NaRbTe in Pnma by HSE06+D3 -> volume 33.1 A^3/atom
Pt3La in Pm-3m by r2SCAN meta-GGA -> volume 18.7 A^3/atom [measured: volume = 16.91 Å³/atom (diffraction)]
PbInIr3S2 in R-3m by DFT (PBE) -> volume 19.1 A^3/atom
Th2CsTe6 in Immm by vdW-DF-cx -> volume 37.0 A^3/atom
ThSiI in P-3m1 by r2SCAN+rVV10 -> volume 29.5 A^3/atom
BiSbS3 in P21/m by DFT (PBEsol) -> volume 24.3 A^3/atom
Al2NaGe in Cmcm by r2SCAN meta-GGA -> volume 19.7 A^3/atom
In2ZnSe4 in I-4 by optB86b-vdW -> volume 27.1 A^3/atom [measured: volume = 26.60 Å³/atom (diffraction)]
RuY2Cl2 in R-3m by r2SCAN+rVV10 -> volume 23.7 A^3/atom
Pb3BO3F3 in P1 by r2SCAN meta-GGA -> volume 17.7 A^3/atom
Cu2Te in P6/mmm by r2SCAN meta-GGA -> volume 23.2 A^3/atom
PrOsC2 in Amm2 by r2SCAN meta-GGA -> volume 15.1 A^3/atom